Computed values

* SiO2 in R-3m: r2SCAN+U+rVV10 volume per atom 14 Å3/atom [experiment: SiO2 (P3121): volume = 12.58 Å³/atom (diffraction)]
* ZrTaN<sub>3</sub> in #20: DFT-r2SCAN net spin moment 0.0 μB per atom
* Zr<sub>2</sub>Cr<sub>4</sub>Si<sub>5</sub> in #72: DFT-r2SCAN net spin moment 0.0 μB per atom
* Co<sub>2</sub>FeRuS<sub>5</sub> in #29: r2SCAN+rVV10 site magnetic moment (max.) 3.05 μ_B, saturation magnetisation μ_0M_s 0.00 T, energetic preference for ferromagnetism over the lowest-lying alternative ordering -129 meV per magnetic atom
* iron(II) carbodiimide (FeCN<sub>2</sub>) in #194: r2SCAN+rVV10 ρ 3.96 g/cm³, cohesive energy (E<sub>coh</sub>) 5.55 eV/atom
* Sc<sub>3</sub>AlCrN<sub>5</sub> in #8: DFT-r2SCAN net spin moment 0.0 μB per atom
* MgSnSb2 in I-42d: r2SCAN+rVV10 volume per atom 34 Å3/atom
* VCoB<sub>4</sub> in #10: DFT-r2SCAN ρ 5.58 g/cm³, signed distance to the hull of all other phases (positive above) 89 meV/atom, cohesive energy (E<sub>coh</sub>) 6.10 eV/atom, electronic density of states at the Fermi level N(E<sub>F</sub>) 0.31 per eV per atom
* InSi6 in P-3m1: DFT-r2SCAN ρ 3.15 g/cm³, signed distance to the hull of all other phases (positive above) 14 meV/atom, cohesive energy (E<sub>coh</sub>) 4.33 eV/atom, electronic density of states at the Fermi level N(E<sub>F</sub>) 0.06 per eV per atom
* K<sub>2</sub>SrTc<sub>2</sub>O<sub>5</sub>F<sub>2</sub> in #139, (001) facet: DFT-r2SCAN E<sub>surf</sub> 0.2 J/m^2
* bismuth oxide fluoride (BiOF) in #198: DD-RSH-CAM with spin-orbit coupling computed band-gap energy 4.6 eV [experiment: BiOF (P4/nmm): band gap = 3.4 eV]
* Mg2NiTi5N8 in R-3m: DFT-r2SCAN ρ 4.98 g/cm³, signed distance to the hull of all other phases (positive above) 41 meV/atom, cohesive energy (E<sub>coh</sub>) 5.85 eV/atom, electronic density of states at the Fermi level N(E<sub>F</sub>) 0.22 per eV per atom
* Tl4TiO4 in I-4: DFT-r2SCAN computed band-gap energy 1.8 eV
* Y<sub>2</sub>BiO<sub>5</sub> in #2: PET-MAD, harmonic, on a structure that the potential relaxed and DFT didn't lowest Γ-point optical phonon frequency from a machine-learned potential (negative if imaginary) 65 1/cm, MLIP highest zone-center phonon frequency without the non-analytical correction 644 1/cm, lowest cell-doubling zone-boundary phonon frequency (MLIP, imaginary modes shown as negative) 42 1/cm, MLIP minimum phonon frequency ω<sub>min</sub> (negative if imaginary, otherwise 0) 0 1/cm, upper limit of the phonon spectrum predicted by an ML potential 650 1/cm, average phonon frequency from a machine-learning interatomic potential 305 1/cm
* Cr2CoGa in Pmma: DFT-r2SCAN (remark: the magnetic order is undecided) net spin moment 0.0 μB per atom
* Rb3Ag4F12 in Im-3m, (310) surface: DFT-r2SCAN E<sub>surf</sub> 0.4 J/m^2